| crystal | symmetry | system | method | remark | result | experiment |
|---|---|---|---|---|---|---|
| Ni2Ge3O8 | C2/m | - | SOGGA | - | maximum spin magnetic moment on a single atom 1.563 Bohr magnetons | - |
| Li2CrOCl5 | Cm | - | vdW-DF-cx | - | maximum spin magnetic moment on a single atom 0.971 Bohr magnetons | - |
| CrSiTe3 | R-3 | +1.6% uniaxial strain along [1-100] | rVV10 | - | maximum spin magnetic moment on a single atom 3.126 Bohr magnetons; E(ε) − E(0) 1.774 meV atom⁻¹; tension-positive uniaxial stress 1.240 GPa | unstrained CrSiTe3 (rhombohedral van der Waals layered, R-3): ordered moment = 2.8 μB (single crystal, for Cr, 2 K, isothermal magnetization) |
| hexagonal gadolinia | P-3m1 | -3.6% biaxial strain in the (10-10) plane | HSE06 | - | maximum spin magnetic moment on a single atom 6.922 Bohr magnetons; E(ε) − E(0) 16.53 meV atom⁻¹; mean in-plane stress (negative in compression) -5.360 GPa | - |
| VSn3 | I4/mmm | - | r2SCAN | doubtful: differences from other cells or methods may come from unequal k-meshes, smearings or other settings | maximum spin magnetic moment on a single atom 3.091 Bohr magnetons | - |
| Sr2Mn2OTe2F2 | I4/mmm | -0.5% uniaxial strain along [110] | r2SCAN+rVV10 | - | maximum spin magnetic moment on a single atom 4.124 Bohr magnetons; E(ε) − E(0) 0.151 meV atom⁻¹; tension-positive uniaxial stress -0.497 GPa | - |
| CrSbF6 | R-3 | +3% shear strain between [1-100] and [0001] | PBEsol | - | maximum spin magnetic moment on a single atom 2.507 Bohr magnetons; E(ε) − E(0) 1.480 meV atom⁻¹; σ_shear 1.065 GPa | - |
| CoSiSO2 | Pmc2_1 | at 4 GPa | r2SCAN | - | maximum spin magnetic moment on a single atom 1.043 Bohr magnetons | - |
| molybdenum dioxide (MoO2) | Fm-3m | - | optB88-vdW | - | maximum spin magnetic moment on a single atom 1.851 Bohr magnetons | - |
| rhombohedral bismuth ferrite | R3c | - | LDA+U | - | maximum spin magnetic moment on a single atom 4.094 Bohr magnetons | ordered moment = 3.7 μB (perovskite, for Fe, neutron diffraction) |
| RbMoSO6 | P312 | - | r2SCAN | doubtful: differences from other cells or methods may come from unequal k-meshes, smearings or other settings | maximum spin magnetic moment on a single atom 0.576 Bohr magnetons | - |
| CoZn | Pm-3m | - | r2SCAN+SOC | doubtful | maximum spin magnetic moment on a single atom 1.185 Bohr magnetons | - |